compound & symmetry & system & theory & remark & result & measured \\
\hline
Ni3Sb & P63/mmc & - & optPBE-vdW & - & DOS within ~0.4 eV of EF 0.896 states/eV per atom; max. Γ phonon freq. (computed cell) 240.2 cm^-1 & - \\
Al4As6GaIn & P3m1 & - & PET-MAD-S 1.6 (machine-learned potential) & without LO-TO splitting & highest-frequency Γ mode without LO–TO splitting 383 cm^-1 & - \\
CuHfS4Y & Imma & with the lattice vectors of ScCuHfS4 & r2SCAN meta-GGA & - & mean nearest-neighbour distance 2.351 angstrom; mean Y-site bond distance (CN = 6) 2.653 angstrom & - \\
SnCl3Br & Pmn21 & at 1.5 GPa & revM11 & - & calculated E_gap 9.4 eV & - \\
HfSnS4 & P-3m1 & +1.5% biaxial strain in the (0001) plane & HSE06+D3(BJ) & - & calculated Eg^dir 2.627 eV & - \\
wurtzite SZn & - & shear strain of +4.5% between the [0001] and [11-20] directions & DFT (PBEsol) & - & calculated E_gap 2.1 eV & unstrained SZn (2H, P63mc): band gap 3.91 eV (2 K, gap at Gamma) \\
Hf2Ta3Pt & R-3m & - & HSEsol & - & average volume per atom 19 A^3/atom & - \\
AuGaHf & F-43m & +1% biaxial strain parallel to (001) & DFT (PBEsol) & - & strain energy per atom 1.860 meV atom⁻¹; average in-plane stress (tensile positive) 1.626 GPa & - \\
cubic CdTe & - & uniaxially strained by +1.5% along [110] & PBEsol+D3(BJ) & - & calculated E_gap 0.7 eV & unstrained CdTe (F-43m): band gap 1.49 eV (300 K) \\
Ag2F6Pt & R-3 & - & DFT (PBEsol) & - & average volume per atom 14 A^3/atom & - \\
Heusler InMgPd2 & - & - & DFT (PBEsol) & - & λe-ph 0.327; electronic mean free path at room temperature 16.27 nm & - \\
Hf2N3Na & P-3m1 & - & vdW-DF-cx & - & average volume per atom 12 A^3/atom & - \\
AlTaTiW & P4mm & - & PET-OMat-S (machine-learned potential) & - & heat of formation -0.2 eV per atom & - \\
α-ZnP2 & P43212 & -0.75% uniaxial strain along [001] & DFT (PBEsol) & - & minimum optical phonon frequency ω_min at the Γ point (imaginary modes negative) 57.58 cm^-1; average electronic part of the relative permittivity 10.32; polarization-averaged long-wavelength refractive index 3.212 & unstrained ZnP2 (P41212): refractive index 3.115 (single crystal, at 632.8 nm, along c, 293 K) \\
Na2SnTeO6 & R3 & -1% uniaxial strain along [0001] & DFT (PBEsol) & without LO-TO splitting & highest-frequency Γ mode without LO–TO splitting 652 cm^-1 & - \\
α-H2Mg & - & under 1.5 GPa & DFT-LDA & - & average volume per atom 9 A^3/atom & H2Mg (P42/mnm) at ambient pressure: volume 10.27 Å³/atom (diffraction) \\